* GaAl2As3 [I-4m2]: HSE12 theoretical band gap 2.29 eV
* SrCaSb4 [P-1]: r²SCAN-L theoretical band gap 0.00 eV
* K2ZnTe2 [Ibam]: HSE06 theoretical band gap 2.92 eV; vs measured: band gap 3.0 eV (powder, optical)
* Li4CaBi2 [R-3m]: HSE06 theoretical band gap 0.99 eV
* ZrTiNi2Ge4 [P4mm]: HSE06 theoretical band gap 0.00 eV
* TiMnIrNi [Pmmm]: PBEsol (remark: not the ground state; doubtful: it relaxed to a cell whose proportions differ from the given one's by over 8%) theoretical band gap 0.00 eV
* Rb2PdF3Cl [Amm2]: HSE06 theoretical band gap 3.72 eV
* SnSi7 [R3m], using the GeSi7 cell parameters: MS2 (remark: doubtful: so small a gap may close between the k-points) theoretical band gap 0.05 eV
* In2TlAl2Sb5 [Imm2], at 6 GPa: HSE06 theoretical band gap 1.05 eV
* AgAlS2 [Pna2_1], at p = 4 GPa: HSE06 theoretical band gap 3.42 eV; vs measured: AgAlS2 (chalcopyrite, I-42d) at ambient pressure: band gap 3.13 eV
* W2Ru2CN [Imm2], on the lattice of Ti2Ru2CN: LDA theoretical band gap 0.00 eV
* TiMo3Se2Te6 [P3m1]: HSE06 theoretical band gap 0.00 eV